Calculated properties

La4As3 in I-43d; PBEsol, at 300 K with vibrations; finite-temperature volume V at 300 K (DFT-PBEsol, vibrations included) 27.04 Å³ per atom
Hf3SiN in Cmcm; PBEsol, at 300 K with vibrations; finite-temperature volume V at 300 K (DFT-PBEsol, vibrations included) 15.65 Å³ per atom
NiGa5 in I4/mcm; PBEsol, at 300 K with vibrations; finite-temperature volume V at 300 K (DFT-PBEsol, vibrations included) 15.89 Å³ per atom
Zr2BN in R-3m; PBEsol, at 300 K with vibrations; finite-temperature volume V at 300 K (DFT-PBEsol, vibrations included) 12.79 Å³ per atom
ThCuPO in P4/nmm; PBEsol, at 300 K with vibrations; finite-temperature volume V at 300 K (DFT-PBEsol, vibrations included) 15.40 Å³ per atom
Ho2InGe2 in P4/mbm; PBEsol, at 300 K with vibrations; finite-temperature volume V at 300 K (DFT-PBEsol, vibrations included) 21.97 Å³ per atom [experimental value: volume = 21.81 Å³/atom (120 K, diffraction)]
NaPdSn in Pnma; PBEsol, at 300 K with vibrations; finite-temperature volume V at 300 K (DFT-PBEsol, vibrations included) 21.69 Å³ per atom
NbP4 in C2/c; PBEsol, at 300 K with vibrations; finite-temperature volume V at 300 K (DFT-PBEsol, vibrations included) 17.12 Å³ per atom
LaOs4Sb12 in Im-3; PBEsol, at 300 K with vibrations; finite-temperature volume V at 300 K (DFT-PBEsol, vibrations included) 23.90 Å³ per atom
PaOs2 in I-42d; PBEsol, at 300 K with vibrations; finite-temperature volume V at 300 K (DFT-PBEsol, vibrations included) 17.60 Å³ per atom
PrNi2As2 in P4/nmm; PBEsol, at 300 K with vibrations; finite-temperature volume V at 300 K (DFT-PBEsol, vibrations included) 16.50 Å³ per atom
CsCl-type SmZn; PBEsol, at 300 K with vibrations; finite-temperature volume V at 300 K (DFT-PBEsol, vibrations included) 23.02 Å³ per atom [experimental value: volume = 23.76 Å³/atom (diffraction)]
NaHoGa4 in P-6m2; PBEsol, at 300 K with vibrations; finite-temperature volume V at 300 K (DFT-PBEsol, vibrations included) 19.44 Å³ per atom
Ga5Si11As4 in R3m; PBEsol, at 300 K with vibrations; finite-temperature volume V at 300 K (DFT-PBEsol, vibrations included) 21.29 Å³ per atom
LiSrBi in P4/nmm; PBEsol, at 300 K with vibrations; finite-temperature volume V at 300 K (DFT-PBEsol, vibrations included) 29.06 Å³ per atom
Li3In in Fm-3m; PBEsol, at 300 K with vibrations; finite-temperature volume V at 300 K (DFT-PBEsol, vibrations included) 18.47 Å³ per atom